formula	symmetry	method	bulk modulus B [GPa]	measured
hcp Ho	-	r2SCAN	43	bulk modulus 39.67 GPa (hcp)
otavite (CdCO3)	R-3c	AM05	96	bulk modulus 97 GPa
gahnite (Al2O4Zn)	-	PET-OMAD, Reuss's bound at 300 K, on a structure that the potential relaxed and DFT didn't	190	bulk modulus 201.7 GPa (normal spinel, high-pressure powder X-ray diffraction)
rock-salt PbTe	-	PBEsol, Reuss's bound at 300 K, on the crystal relaxed again in that	42	bulk modulus 41.1 GPa (303 K)
rock-salt NTi	No. 225	LAK	288	bulk modulus 292 GPa
δ3-MoN	-	LDA	387	bulk modulus 345 GPa (powder, synchrotron X-ray diffraction in a diamond anvil cell)
CeIn5Rh	No. 123	vdW-DF2	46	bulk modulus 82.5 GPa (tetragonal HoCoGa5 type, single crystal, 300 K, resonant ultrasound spectroscopy)
monoclinic MgO4W	-	B3LYP	139	bulk modulus 160 GPa (wolframite, powder, high-pressure x-ray diffraction)
rock-salt EuS	-	PET-OMat, Reuss's bound at 300 K, on a structure that the potential relaxed and DFT didn't	48	bulk modulus 61 GPa (298 K)
Y3Fe5O12	Ia-3d	r2SCAN+U	165	bulk modulus 161.5 GPa (garnet, single crystal, 296 K, from single-crystal stiffnesses)
hcp Os	-	revPBE	390	bulk modulus 406 GPa (hcp, polycrystal, 298 K, isothermal, ultrasonic)
NbSe3	No. 11	OFR2	38	-
L12 Al3Sc	-	HSEsol	96	bulk modulus 91.5 GPa (L12 ordered cubic, 298 K)
Cs2HgCl4	Pnma	rev-vdW-DF2, Reuss's bound, as under hydrostatic pressure	11	-
zinc-blende HgSe	F-43m	BLYP	34	bulk modulus 53.8 GPa
TbVO4	I41/amd	PBE+U	127	bulk modulus 122 GPa (zircon, powder, 300 K, high-pressure synchrotron XRD)